Calculated properties

Crystal  Space group  System  Method  Remark  Result  expt.
B₄NbTi  P6/mmm  -  LAK  -  DOS near EF (about ±0.2 eV) 0.246 states/eV per atom  -
ordered Sn₀.₅Ge₀.₅  P6₃/mmc  -  rev-vdW-DF2  -  DOS near EF (about ±0.2 eV) 0.531 states/eV per atom; ⟨vF⟩ 10.41 10⁵ m/s  -
Mg2Sn2Se3Te3  Cm  -  PBE  -  DOS near EF (about ±0.2 eV) 0.308 states/eV per atom  -
CNRuW  Pmm2  -  PBEsol  -  DOS near EF (about ±0.2 eV) 0.742 states/eV per atom; ⟨vF⟩ 3.139 10⁵ m/s  -
ordered AgI₀.₅Br₀.₅  P4/mmm  -  PBE+D3  doubtful  DOS near EF (about ±0.2 eV) 0.051 states/eV per atom  -
Al₂Bi₃In  P6/mmm  -  PBEsol  -  DOS near EF (about ±0.2 eV) 0.490 states/eV per atom  -
Au₂CdGeO₄  P3̄m1  cell parameters taken from Ag₂CdGeO₄  r2SCAN  -  DOS near EF (about ±0.2 eV) 0.444 states/eV per atom  -
Ag₂Cu₄GaSn  Amm2  -2% biaxial strain parallel to (010)  WC  -  DOS near EF (about ±0.2 eV) 0.265 states/eV per atom  -
ordered Ta₀.₅Nb₀.₅C  P4/mmm  -0.75% biaxial strain parallel to (110)  PBE  -  DOS near EF (about ±0.2 eV) 0.325 states/eV per atom; ⟨vF⟩ 8.841 10⁵ m/s  -
CCrNTi  R3m  -  PBEsol  -  DOS near EF (about ±0.2 eV) 0.694 states/eV per atom; ⟨vF⟩ 2.597 10⁵ m/s; degree of spin polarisation around EF 44.18 %; maximum site-projected spin moment 1.675 μ_B  -
Al₃Co  Pm3̄m  -  PBEsol  -  DOS near EF (about ±0.2 eV) 0.368 states/eV per atom  -
alpha-Sn  Fd-3m  -  LDA  -  DOS near EF (about ±0.2 eV) 0.054 states/eV per atom  -
PbS₆SnTi₂  P4/mmm  -  PBE  -  DOS near EF (about ±0.2 eV) 0.291 states/eV per atom  -
GdRh  Pm3̄m  pressurized to 4 GPa  LDA  doubtful  DOS near EF (about ±0.2 eV) 0.641 states/eV per atom; ⟨vF⟩ 4.236 10⁵ m/s  -
ScZrGa2  Pmmm  +2% biaxial strain in the (001) plane, other dimensions held  r2SCAN  -  DOS near EF (about ±0.2 eV) 0.712 states/eV per atom; ⟨vF⟩ 3.753 10⁵ m/s  -
C₂HfTa  P4/mmm  cell parameters taken from VTaC₂  optB88-vdW  -  DOS near EF (about ±0.2 eV) 0.243 states/eV per atom; ⟨vF⟩ 8.524 10⁵ m/s; Hill shear modulus 293.3 GPa; Young's modulus E in the Hill approximation 729.8 GPa; elastic tensor component C11 836.5 GPa; elastic tensor component C12 400.6 GPa  unstrained C2HfTa (alloy, Fm-3m): Young's modulus 523.8 GPa
Al₂Si₂Sr  P3̄m1  pressurized to 3 GPa  PW91  -  DOS near EF (about ±0.2 eV) 0.133 states/eV per atom  -
CoHfSi  F4̄3m  -  LDA  -  DOS near EF (about ±0.2 eV) 1.686 states/eV per atom; ⟨vF⟩ 1.638 10⁵ m/s; degree of spin polarisation around EF -12.11 %; maximum site-projected spin moment 0.292 μ_B  -
CuNi  Cmmm  pressurized to 9 GPa  PBE  doubtful  DOS near EF (about ±0.2 eV) 0.856 states/eV per atom  -
Ba₂Se₃Sn₂Te₃  P6̄m2  pressurized to 2 GPa  LAK  doubtful  DOS near EF (about ±0.2 eV) 0.419 states/eV per atom  -
LaY  P6̄m2  pressurized to 8 GPa  r2SCAN  -  DOS near EF (about ±0.2 eV) 1.298 states/eV per atom  -
CN₄Zr₅  R3̄m  -0.8% biaxial strain parallel to (101̄0)  PBEsol  -  DOS near EF (about ±0.2 eV) 0.319 states/eV per atom; energy relative to the unstrained structure 2.365 meV per atom; mean in-plane normal stress in the tension-positive convention -4.018 GPa  -
GePbSi₄  P3m1  -  RPBE  doubtful  DOS near EF (about ±0.2 eV) 0.099 states/eV per atom  -
ordered Ta₀.₈Nb₀.₂C  R3̄m  -3% axial strain along [0001] at fixed cross-section  AM05  -  DOS near EF (about ±0.2 eV) 0.335 states/eV per atom; energy relative to the unstrained structure 18.75 meV per atom; stress along the uniaxial loading direction (positive for tension) -18.91 GPa  -
CdSiZn  P6̄m2  -  LDA  -  DOS near EF (about ±0.2 eV) 0.403 states/eV per atom  -
YB6  Pm-3m  on the lattice of LaB6  r2SCAN  -  DOS near EF (about ±0.2 eV) 0.122 states/eV per atom  -
Hf4CN2  I-4m2  -  r2SCAN  -  DOS near EF (about ±0.2 eV) 0.542 states/eV per atom  -
CMoNbSi  R3m  -1.2% biaxial strain parallel to (112̄0)  PBEsol  -  DOS near EF (about ±0.2 eV) 0.841 states/eV per atom; ⟨vF⟩ 3.603 10⁵ m/s; energy relative to the unstrained structure 3.271 meV per atom; mean in-plane normal stress in the tension-positive convention -3.258 GPa  -
HfTiSi4  Amm2  -  r2SCAN  -  DOS near EF (about ±0.2 eV) 0.206 states/eV per atom  -
S₃Se₃Sn₂V  P3m1  -3.6% axial strain along [11̄00] at fixed cross-section  LDA  -  DOS near EF (about ±0.2 eV) 0.253 states/eV per atom; degree of spin polarisation around EF 50.34 %; maximum site-projected spin moment 1.029 μ_B  -
OsSi  Pm3̄m  under +1.5% shear between [110] and [001]  r2SCAN  doubtful  DOS near EF (about ±0.2 eV) 0.139 states/eV per atom  -
LaHF  F-43m  at 12 GPa  AM05  -  DOS near EF (about ±0.2 eV) 0.413 states/eV per atom; ⟨vF⟩ 4.442 10⁵ m/s  -